We ran PBE+D3(BJ) on GeSnSe4 [P-3m1, No. 164] and found that its ρ is 5.915 g cm⁻³, its average nearest-neighbor distance is 2.659 angstrom, its a-axis lattice constant is 3.734 angstrom, its cell parameter along the c axis is 11.79 angstrom and its mean Ge-site bond distance (CN = 6) is 2.612 angstrom. When Cu7InO4 [C2/m, No. 12] (uniaxially strained by +1% along [001]) is calculated with DFT-LDA, the harmonic mean of the directional hole effective masses is 1.500 mₑ. We ran DFT (PBEsol) on Hf6CN5 [P-3m1, No. 164] and found that its DOS within ~0.4 eV of E_F is 0.270 states/eV per atom. We ran PBE+D3(BJ) on TiSSe [P3m1, No. 156] (using the HfSSe cell parameters) and found that its Hill-averaged shear modulus G_H is 17.10 GPa, its isotropic Young's modulus in the Voigt–Reuss–Hill (VRH) scheme is 36.79 GPa, its C11 is 79.37 GPa, its C12 is 8.52 GPa and its C13 is -1.74 GPa. When In4Te2SeS [P3m1] (-1.5% biaxial strain in the (0001) plane) is calculated with PBE+D3(BJ) (remark: doubtful), the harmonic mean of the directional hole effective masses is 0.221 mₑ. We ran r2SCAN meta-GGA on NbTiSi2 [Immm, No. 71] and found that its DOS within ~0.2 eV of E_F is 0.438 states/eV per atom and its Fermi-surface average of v_F is 5.617 10⁵ m/s. We ran DFT (PBEsol) on GeSi2 [I-4m2, No. 119] ((001) biaxial strain, ε = +1%) and found that its lowest zone-center optical phonon frequency (negative if imaginary) is 94.05 cm-1. We ran PET-OMat-S+D3(BJ) (machine-learned potential) on GaInP2 [P3m1, No. 156] (+4.5% biaxial strain in (0001), no Poisson relaxation) (remark: without LO-TO splitting) and found that its highest Γ-point phonon frequency is 337 cm-1. In the lab, unstrained GaInP2 (alloy, F-43m) shows a highest zone-centre phonon of 372 cm⁻¹ (infrared transmission).